DFT results

We ran DFT-HSE06 on AlB2N3 (R32, #155) and found that its calculated band gap E_g is 2.52 eV. We ran GW (G0W0 from PBE) on MoSSe (P-6m2) (remark: doubtful) and found that its calculated band gap E_g is 0.20 eV. In experiments on MoSSe (Janus 1H monolayer, P3m1), the optical gap is 1.75 eV (monolayer, 77 K, photoluminescence). We ran TPSS on a 2D form of MgZnPI (uniaxial ΔL/L_0 = +3% along the in-plane direction orthogonal to a shortest lattice vector) and found that its calculated band gap E_g is 0.85 eV. We ran DFT-PBE on MnFe2Co2 (Fmmm, #69) ((001) in-plane biaxial strain of -2%) and found that its calculated band gap E_g is 0.00 eV. We ran r2SCAN+D3(BJ) on mercuric bromide (HgBr2) (P42/nmc, #137) and found that its calculated band gap E_g is 1.69 eV. In experiments on HgBr2 (Cmc21), the band gap is 3.3 eV. When W4RuNi (R-3m, #166) is calculated with DFT-PBEsol, the calculated band gap E_g is 0.00 eV. We ran PBE+D3(BJ) on VPt3Se8 (P-3m1, #164) (under uniaxial strain of +2% in the [1-100] direction) and found that its calculated band gap E_g is 0.00 eV. We ran DFT-r2SCAN on ordered Mg0.5Cd0.5GeO2 (Pm, #6) and found that its calculated band gap E_g is 1.38 eV. We ran DFT-r2SCAN on Pb3ZrTi2O9 (P4mm, #99) ((100) in-plane biaxial strain of +2.4%) and found that its calculated band gap E_g is 2.22 eV. When gallium nitride (GaN) (P63/mmc, #194) is calculated with GW (G0W0 from PBE), the calculated band gap E_g is 2.43 eV. In experiments on GaN (wurtzite, P63mc), the band gap is 3.4 eV (optical). We ran r2SCAN+rVV10 on ordered Hf0.5Zr0.5O2 (P-4m2, #115) ((001) in-plane biaxial strain of +1%) and found that its calculated band gap E_g is 4.62 eV. We ran PBE0 on BiNbO4 (Cmmm) and found that its calculated band gap E_g is 3.00 eV. In experiments on BiNbO4 (phase not stated), the band gap is 2.6 eV. We ran GW (G0W0 from PBE) on WMoSe4 (P-6m2) (+2% biaxial strain in the (0001) plane, other dimensions held) (remark: doubtful: the step to a band edge, which was taken from another method's bands, may not hold here) and found that its calculated band gap E_g is 0.97 eV. Measurements on Mo0.5W0.5Se2 (monolayer, P63/mmc) find an optical gap of 1.57 eV (monolayer, 300 K, photoluminescence). When SnCoH3 (Cmcm, #63) is calculated with revPBE, the calculated band gap E_g is 0.00 eV. When InGaTe2 (P-6m2) is calculated with DFT (LDA) (remark: doubtful: the gap is so narrow that the bands may be crossed or inverted), the calculated band gap E_g is 0.10 eV. When ordered Ge1.5Si1.5N4 (P-6, #174) ((0001) in-plane biaxial strain of +1%) is calculated with DFT-PBE, the calculated band gap E_g is 2.77 eV.